SnIr [Pm3̄m] by PET-OMAD-S (machine-learned potential) → volume per atom 17 Å³/atom [measured: SnIr (P63/mmc): volume 19.05 Å³/atom (diffraction)]
AgPd₂RhMg₄ [R3̄m], (0001) plane strained biaxially by +1% by vdW-DF-C09 → electronic density of states near the Fermi level (within about 0.2 eV) 0.412 states/eV per atom
CoSc₂Mg [P4/mmm] by HSE06 → volume per atom 20 Å³/atom
TiHf2TaO8 [C222] by MACE-MPA-0 (machine-learned potential) (remark: not the ground state) → arithmetic mean of the Voigt and Reuss shear moduli 41.99 GPa, aggregate Young's modulus Y (VRH) 115.6 GPa, Poisson's ratio from the Hill-averaged bulk and shear moduli 0.377, polycrystalline longitudinal elastic wave velocity vl 5.367 km/s, polycrystalline transverse sound velocity 2.388 km/s, ΘD (elastic) 337.6 K
NbFeAs [P-62m] by PBEsol+SOC (remark: not the ground state) → electronic density of states near the Fermi level (within about 0.2 eV) 0.845 states/eV per atom, max. atomic spin moment ms 0.462 μ_B, maximum absolute local orbital moment 0.018 μ_B
CoFe₃ [P2/m] by PET-OMat-S (machine-learned potential) → arithmetic mean of the Voigt and Reuss shear moduli 87.38 GPa, aggregate Young's modulus Y (VRH) 222.1 GPa, Poisson's ratio from the Hill-averaged bulk and shear moduli 0.271, polycrystalline longitudinal elastic wave velocity vl 5.834 km/s, polycrystalline transverse sound velocity 3.270 km/s, ΘD (elastic) 480.0 K
PbCO₃ [R32] by HSE06 → volume per atom 15 Å³/atom [measured: PbCO3 (Pnma): volume 13.50 Å³/atom (diffraction)]
In₄SbAs₃Si₄S₄ [R3m] by LDA (remark: doubtful: it includes the strain energy of another functional's geometry) → E_form -0.1 eV per atom
MgGaZn₂ [Pmma] by HSE06 → electronic density of states near the Fermi level (within about 0.2 eV) 0.275 states/eV per atom
Ga₂PSb [Pmc2₁], in the unit cell of Al₂PSb by r2SCAN+rVV10 → calculated electronic band gap 0.5 eV
NbAlSc₂O₇ [C2/m], C2/m site ordering, fraction of unlike pairs = 100% by HSE12 → onset energy of strong light absorption (abs. coeff. 10/μm) 6.369 eV, 589 nm reflectivity 9.380 %, real refractive index (589 nm) 1.883, 589 nm extinction coefficient 0.000, real refractive index (193 nm) 2.600, 193 nm extinction coefficient 0.190
HfZr4Zn [P4/mmm] by PBEsol (remark: without LO-TO splitting) → highest-frequency Γ mode without LO–TO splitting 188 1/cm
CdPb₃Se₄ [Amm2], P = 2 GPa by M08-SO → calculated electronic band gap 2.6 eV
Sn₂Zn₂Sr [P2₁/m] by r2SCAN+SOC → electronic density of states near the Fermi level (within about 0.2 eV) 0.180 states/eV per atom
In6AlAsP2Sb4 [Cm] by PET-MAD-S 1.6 (machine-learned potential) → volume per atom 30 Å³/atom
Cd₄SSe₂Te [P4̄m2], uniaxially strained by +0.5% along [001] by PET-OMAD-S+D3(BJ) (machine-learned potential) → energy difference ΔE with respect to the unstrained lattice 0.043 meV atom⁻¹, uniaxial normal stress (compression negative) 0.105 GPa
SnTi₂Se₆ [C2/m] by LDA → electronic density of states near the Fermi level (within about 0.2 eV) 0.284 states/eV per atom
PbSnIn₂Pd₈Sb₄ [Cmmm] by PBEsol → volume per atom 20 Å³/atom
Al₃In₄NAs₆ [R3m], (0001) plane strained biaxially by +4.5% by PBEsol+D3(BJ) → calculated electronic band gap 0.0 eV
V₂MgS₄ [Imm2], P = 4 GPa by r²SCAN → incompressibility 108 GPa
C14H22CuN4 [P-1], at 0.5 GPa by SOGGA11 → max. atomic spin moment ms 0.564 μ_B
AlTiO₃ [Pnma], (001) plane strained biaxially by +4.5% by r²SCAN → calculated electronic band gap 0.0 eV
PdRhLa₂B₂N₂ [C2] by r²SCAN → electronic density of states near the Fermi level (within about 0.4 eV) 0.292 states/eV per atom, E − E(P4̄m2 ordering) -6.727 meV atom⁻¹
Mo6Ni7 [R-3m] by EAM (force field) → volume per atom 13 Å³/atom
Ir5Zn3 [Cmmm] by MS0 → volume per atom 14 Å³/atom
SrMg2InGe [I4mm] by r²SCAN → E_form -0.5 eV per atom
BiLuO₂ [R3̄m], uniaxially strained by +1.5% along [0001] by r²SCAN → calculated electronic band gap 0.0 eV
alpha-AgSbS₂ [C2/c], (100) plane strained biaxially by -1.2% by r²SCAN → unit cell dimension a 12.93 Å, cell parameter along the b axis 4.559 Å, unit-cell parameter c 13.10 Å, crystal density 5.107 g/cm³, mean nearest-neighbour (NN) spacing 2.456 Å, minimum first-shell coordination distance d_min of S 2.387 Å [measured: AgSbS2 (C2/c): a = 12.859, c = 13.227 Å (295 K, powder XRD, on the paper's own axes); unstrained AgSbS2 (miargyrite, C2/c): density 5.36 g/cm³]
Ni₃Cu₃Co₂ [Pm] by EAM (force field) → arithmetic mean of the Voigt and Reuss shear moduli 72.25 GPa, aggregate Young's modulus Y (VRH) 188.2 GPa, Poisson's ratio from the Hill-averaged bulk and shear moduli 0.302, polycrystalline longitudinal elastic wave velocity vl 5.348 km/s, polycrystalline transverse sound velocity 2.846 km/s, ΘD (elastic) 422.2 K
NiCoSi₂ [P2₁], (010) plane strained biaxially by +3.6% by r²SCAN (remark: doubtful) → energy difference ΔE with respect to the unstrained lattice 29.75 meV atom⁻¹
SnCr₃N [Pm3̄m] by r²SCAN → magnetization M 0.0 μB/atom
Nb₂CrHfC₄ [C2/m], ferromagnetic by r²SCAN → electronic density of states near the Fermi level (within about 0.4 eV) 0.271 states/eV per atom, spin polarization near the Fermi level -6.23 %, max. atomic spin moment ms 2.429 μ_B